{"compound": "TiNbMo₁₄", "space_group": "No. 65", "system": "+3% [001] uniaxial strain", "method": "GGA-PBEsol", "volume [Å³ per atom]": 15.6}
{"compound": "C3H5AuClN", "space_group": "P21/m", "system": "at 4 GPa", "method": "HSE06+D3", "volume [Å³ per atom]": 10.3}
{"compound": "MgSc₄Ir₂", "space_group": "No. 166", "method": "GGA-PBEsol", "volume [Å³ per atom]": 19.3}
{"compound": "Sn₆SiGe₃", "space_group": "No. 44", "method": "HSE", "volume [Å³ per atom]": 29.6}
{"compound": "Sn7Ge6Si", "space_group": "R3m", "method": "GGA-PBEsol", "volume [Å³ per atom]": 28.4}
{"compound": "Sc2SbBi", "space_group": "R-3m", "method": "r²SCAN", "volume [Å³ per atom]": 26.3}
{"compound": "Mg6SnSiNF", "space_group": "F-43m", "system": "-2.4% uniaxial strain along [111]", "method": "vdW-DF3-opt1", "volume [Å³ per atom]": 16.2}
{"compound": "Pd₂Cd", "space_group": "No. 194", "method": "GGA-PBEsol", "volume [Å³ per atom]": 16.1}
{"compound": "Li₃CuCl₆", "space_group": "No. 146", "method": "GGA-PBEsol", "volume [Å³ per atom]": 18.4}
{"compound": "AlInBi₄Se₈", "space_group": "No. 10", "system": "-2% [100] uniaxial strain", "method": "r²SCAN", "volume [Å³ per atom]": 27.5}
{"compound": "Ga3PAs2", "space_group": "I-4m2", "method": "r²SCAN", "volume [Å³ per atom]": 21.9}
{"compound": "C₃H₄I₂O₂", "space_group": "No. 14", "method": "HSE06+D3", "volume [Å³ per atom]": 17.0, "observed": "volume = 16.35 Å³/atom (130 K, diffraction)"}
{"compound": "alpha-Bi", "method": "GGA-PBEsol", "volume [Å³ per atom]": 34.3, "observed": "volume = 35.38 Å³/atom (diffraction)"}
{"compound": "XeF₂", "space_group": "No. 139", "system": "-0.75% [001] uniaxial strain", "method": "rVV10", "volume [Å³ per atom]": 20.5}
{"compound": "CuGaTe₂", "space_group": "No. 6", "system": "-0.8% (001) biaxial strain", "method": "rev-vdW-DF2", "volume [Å³ per atom]": 25.7}
{"compound": "Sr₁₀N₄SeS₃", "space_group": "No. 1", "system": "-3% (010) biaxial strain", "method": "HSE", "volume [Å³ per atom]": 24.3}
{"compound": "Ruddlesden–Popper K₂SrTa₂O₇", "system": "-3% [110] uniaxial strain", "method": "HSE", "volume [Å³ per atom]": 14.2, "observed": "unstrained K2SrTa2O7 (I4/mmm): volume = 14.42 Å³/atom (diffraction)"}
{"compound": "Sc₃HfAg₄", "space_group": "No. 139", "system": "I4/mmm ordered phase, 50% dissimilar pairs", "method": "PET-OMat-S (machine-learned potential)", "volume [Å³ per atom]": 20.2}
{"compound": "Nb2N", "space_group": "P42/mnm", "method": "GGA-PBEsol", "volume [Å³ per atom]": 13.4}
{"compound": "Zr₂Ti₃Ge₄", "space_group": "No. 14", "system": "pressurized to 8 GPa", "method": "r²SCAN", "volume [Å³ per atom]": 16.2}
{"compound": "Pd₂GaS₃", "space_group": "No. 8", "method": "r²SCAN", "volume [Å³ per atom]": 19.3}
{"compound": "Fr₈Pd₄Bi₃Sb", "space_group": "No. 44", "method": "r²SCAN", "volume [Å³ per atom]": 45.0}
{"compound": "Nb₃Si₂", "space_group": "No. 127", "system": "-3% (110) biaxial strain", "method": "SCAN", "volume [Å³ per atom]": 15.3}
{"compound": "MgZr₃Pt₂", "space_group": "No. 123", "method": "r²SCAN", "volume [Å³ per atom]": 19.4}